Within vdW-DF2, type-I clathrate Ba4Cu3Ge20 is found to have a volume per atom of 26.1 A^3/atom. When Ba4Cu3Ge20 (Pm-3n) is measured, the volume is 22.53 Å³/atom (diffraction). marcasite-type RuAs2 in Pnnm was studied in B3LYP, where its volume per atom equals 17.5 A^3/atom. Experiment gives it a volume of 16.61 Å³/atom (diffraction). hexagonal Y-Ni-Al compound YNiAl in P-62m was studied in r2SCAN0, where its volume per atom equals 18.0 A^3/atom. CaIrO3 in Cmcm was studied in optB88-vdW, where its volume per atom equals 11.4 A^3/atom. As measured, it has a volume of 11.30 Å³/atom (100 K, diffraction). anatase titanium dioxide in I41/amd was studied in r2SCAN0, where its volume per atom equals 11.2 A^3/atom. In the lab, it shows a volume of 11.36 Å³/atom (diffraction). Within LDA, lacunar spinel GaV4Se8 in F-43m is found to have a volume per atom of 18.6 A^3/atom. Measurements on GaV4Se8 (F-43m) find a volume of 20.02 Å³/atom (diffraction). garnet-type Co3Al2Si3O12 was studied in r2SCAN+D4, where its volume per atom equals 9.3 A^3/atom. In the lab, it shows a volume of 9.40 Å³/atom (diffraction). FeB-type thorium monosilicide was studied in HSE06+D3, where its volume per atom equals 23.2 A^3/atom. Experimentally, it has a volume of 24.08 Å³/atom (diffraction). Within optB86b-vdW, β-HfB2O5 is found to have a volume per atom of 8.6 A^3/atom. monoclinic Ta-Pt compound TaPt3 in P21/m was studied in B3LYP, where its volume per atom equals 16.2 A^3/atom. Experiment gives TaPt3 (P21/m) a volume of 15.35 Å³/atom (diffraction). cubic Ti-Co-Sn compound TiCoSn in F-43m was studied in r²SCAN, where its volume per atom equals 17.4 A^3/atom. As measured, it has a volume of 17.97 Å³/atom (diffraction). tetragonal Rh-Ga compound RhGa3 in P42/mnm was studied in vdW-DF2, where its volume per atom equals 20.5 A^3/atom. In experiments on RhGa3 (Cmc21), the volume is 15.56 Å³/atom (diffraction). Within MS2, BaH2 in Pnma is found to have a volume per atom of 18.4 A^3/atom. Experiment gives it a volume of 18.54 Å³/atom (diffraction). CoF2 in P42/mnm was studied in PBEsol, where its volume per atom equals 11.3 A^3/atom. Experiment gives it a volume of 11.69 Å³/atom (diffraction). ZrIr in Pm-3m was studied in vdW-DF2, where its volume per atom equals 19.4 A^3/atom. As measured, it has a volume of 18.26 Å³/atom (diffraction). L21-Ni2TiAl was studied in OFR2, where its volume per atom equals 12.4 A^3/atom.